First-principles data

* TaSnTe₄, 2D form, biaxial in-plane strain ε = +3%: DFT (PBEsol) electronic density of states near the Fermi level (within about 0.2 eV) 0.360 states/eV per atom, energy difference ΔE with respect to the unstrained lattice 14.56 meV per atom, average in-plane stress (tensile positive) 1.552 N/m
* Hf5SnN6 in C2/m: DFT (LDA) electronic density of states near the Fermi level (within about 0.4 eV) 0.273 states/eV per atom
* rhombohedral CaZnSn₂O₆ in R3: DFT (PBE) mean atomic volume 13 Å3/atom
* FeTe in Fm-3m: DFT (PBEsol) (remark: not the ground state) mean atomic volume 19 Å3/atom [measured: FeTe (P63/mmc): volume 17.67 Å³/atom (diffraction)]
* CuMnSb in I-4m2, -2% uniaxial strain along [001]: DFT (PBEsol) mean atomic volume 18 Å3/atom
* MoS2, sheet, +1.2% biaxial strain in its plane: DFT (PBEsol) EA 4.3 eV
* hexagonal TaSiC₂ in P6₃mc, P3m1 atomic arrangement with 50% mixed pairs: PET-OMat-S (machine-learned potential) energy measured from that of the P3m1 ordering with an unlike-pair fraction of 25% 76.71 meV per atom
* HfZrSn2Se8 in C2, -1% biaxial strain in the (010) plane: DFT (PBEsol) conduction-band effective mass 0.61 m0
* hexagonal TlSe in P6₃/mmc, B4-type starting model: DFT (r2SCAN) electronic density of states near the Fermi level (within about 0.2 eV) 0.499 states/eV per atom, Fermi velocity averaged over the Fermi surface 5.649 10⁵ m/s, energy per atom referenced to the I4/mcm structure 117.4 meV per atom
* rhombohedral K₃SbTe₄ in R3c, uniaxial strain ε = -1.6% along [112̄0]: DFT (PBE) mean atomic volume 41 Å3/atom
* orthorhombic TaNbB₂ in Amm2: DFT (PBEsol) a 3.149 Å, lattice constant b 3.269 Å, c 8.665 Å, volumetric mass density 11.00 g/cm³, avg. NN distance r_NN 2.135 Å, shortest bond length from Ta to its first coordination sphere 2.388 Å
* trigonal Al₃P₂As in P3m1, under biaxial strain of -2.4% in the (0001) plane, other dimensions fixed: GW (G0W0@LDA) computed band gap 1.6 eV
* InGaAl2P4 in P3m1: DFT (LDA) computed E_g^dir 1.110 eV
* Al2AsSb in R3m, +1.6% biaxial strain in the (10-10) plane: revPBE+D3(BJ) wavenumber of the lowest-lying optical phonon at the Brillouin zone centre (negative if imaginary) 59.14 cm-1
* orthorhombic SrH₂, (001) biaxial strain, ε = -2.4%: SevenNet-0 (machine-learned potential) energy difference ΔE with respect to the unstrained lattice 3.831 meV per atom, mean biaxial stress (tension positive) -1.754 GPa
* PbTiO3 in Pm-3m, on the lattice of PbZrO3: DFT (PBE) Poisson's ratio (Hill) 0.236, longitudinal sound velocity v_l (polycrystalline) 4.638 km s⁻¹, speed of sound (shear waves, polycrystal) 2.725 km s⁻¹, θ_D from elastic constants 368.1 K [measured: unstrained PbTiO3 (perovskite, P4mm): Poisson's ratio 0.2 (ceramic, approximate); unstrained PbTiO3 (P4mm): Debye temperature 337 K (polycrystal, calorimetric, specific heat)]